Computed values

| Crystal | Space group | Case | Method | Remark | Result | lab value |
|---|---|---|---|---|---|---|
| MgBe2As2 | P-3m1 | - | r2SCAN meta-GGA | - | calculated density 4.02 g/cc; energy above the convex hull of competing phases -63 meV per atom | - |
| trigonal BiPoI | P3m1, #156 | - | HSE06 hybrid DFT | - | theoretical band-gap energy 1.14 eV | - |
| monoclinic GdHfTeI₅ | P2/m, #10 | - | r2SCAN meta-GGA | - | maximum atomic magnetic moment μ_max 7.01 Bohr magnetons; μ_0M_s 0.00 T | - |
| hexagonal Pd₃In | P6₃/mmc, #194 | - | DFT (PBE) | - | net spin moment 0.00 μ_B/atom | - |
| monoclinic Na₂TlLuO₄ | P2/m, #10 | - | r2SCAN meta-GGA | the crystal is unstable | reaction energy for O₂ evolution 2.89 eV per molecule | - |
| tetragonal BaCuVSe₄ | I-4, #82 | - | r²SCAN+rVV10 | - | net spin moment 0.00 μ_B/atom | - |
| NaCo2ScO6 | Pmc21 | - | r2SCAN meta-GGA | - | net spin moment 0.20 μ_B/atom | - |
| FrCuNpTe3 | P21/m | - | r²SCAN+rVV10 | - | shear modulus G 11 GPa; Young's modulus 29 GPa | - |
| CsTl4Cl5 | P4/mmm | - | r²SCAN+rVV10 | - | theoretical band-gap energy 2.73 eV | - |
| scheelite lutetium vanadate | - | - | r²SCAN+U | - | net spin moment 0.00 μ_B/atom | - |
| cubic VMnBe₄ | F-43m, #216 | - | DFT (PBE) | - | volume per atom 9.0 Å³ per atom | - |
| tetragonal Ba₃P₁₄ | P-4m2, #115 | - | r²SCAN+rVV10 | - | volume per atom 26.4 Å³ per atom | Ba3P14 (P21/c): volume = 24.94 Å³/atom (diffraction) |
| NaCr4O2N3 | R-3m | - | r2SCAN meta-GGA | - | E_form -1.42 eV/atom | - |
| orthorhombic perovskite barium plutonate | - | - | r2SCAN meta-GGA | - | reaction energy for O₂ evolution 10.19 eV per molecule; relative mass loss Δm/m_0 for the first O₂ release step 1.9 % | - |
| orthorhombic sodium borofluoride | Cmcm, #63 | - | DFT (PBE) | - | calculated density 2.19 g/cc; crystal binding energy relative to isolated atoms 4.95 eV/atom | density = 2.47 g/cm³ (293.15 K) |
| monoclinic SrY₂Se₄ | P2/m, #10 | - | HSEsol | - | volume per atom 29.4 Å³ per atom | - |
| W2IrB6 | R-3m | - | r2SCAN meta-GGA | - | E_form -0.28 eV/atom | - |
| cubic CaScNi₄ | F-43m, #216 | - | r2SCAN meta-GGA | - | net spin moment 0.00 μ_B/atom | - |
| rhombohedral NaLuO₂ | R3m, #160 | - | HSE06 hybrid DFT | - | E_form -2.85 eV/atom | - |
| rhombohedral indium selenide iodide | R3m, #160 | - | r²SCAN+rVV10 | - | theoretical band-gap energy 0.56 eV | - |
| tetragonal Pb₃O₂S | I4/mmm, #139 | - | r2SCAN meta-GGA | - | calculated density 7.63 g/cc; crystal binding energy relative to isolated atoms 3.79 eV/atom | - |
| monoclinic BaLu₂F₈ | C2, #5 | - | PBE0 | - | net spin moment 0.00 μ_B/atom | - |
| cubic Pb₂La₂O₇ | Fd-3m, #227 | - | r2SCAN meta-GGA | - | volume per atom 15.2 Å³ per atom | - |
| orthorhombic Gd₂AgO₄ | Cmce, #64 | - | r2SCAN meta-GGA | - | net spin moment 0.00 μ_B/atom | - |
| trigonal K₂CeF₆ | P-3m1, #164 | - | r2SCAN meta-GGA | - | theoretical band-gap energy 3.41 eV | - |
| Ca3As2 | P-3m1 | - | DD-r²SCANH with spin-orbit coupling | - | theoretical band-gap energy 2.15 eV | - |
| ilmenite-type MnVO₃ | P-1, #2 | double counting: following, kelvin: 600 | PBEsol+DMFT at 600 K, paramagnetic | - | paramagnetic DFT+DMFT gap 0.7 eV; largest PM-state long-lived site magnetic moment along one axis calculated with DMFT 4.8 Bohr magnetons; maximum root-mean-square z component of the instantaneous local moment in DMFT 4.81 Bohr magnetons | - |
| La2MnCrO6 | P21/c | - | r2SCAN meta-GGA | - | E_form -3.07 eV/atom | - |
| orthorhombic YCuTeS | Pnma, #62 | - | r²SCAN+D4 | - | net spin moment 0.00 μ_B/atom | - |
| tetragonal W₃MoSi₈ | P4/mmm, #123 | - | r2SCAN meta-GGA | - | shear modulus G 204.7 GPa; Young's modulus 474 GPa | - |
| triclinic Ba₃Fe₂O₆ | P-1, #2 | - | r²SCAN+U | - | maximum atomic magnetic moment μ_max 3.60 Bohr magnetons; μ_0M_s 0.00 T; lowest energy among non-FM spin configurations, referenced to FM -188 meV per magnetic atom | - |
| RhRuBr6 | P-31m | - | r²SCAN+rVV10 | - | theoretical smallest direct band-gap energy E_g,dir 0.66 eV | - |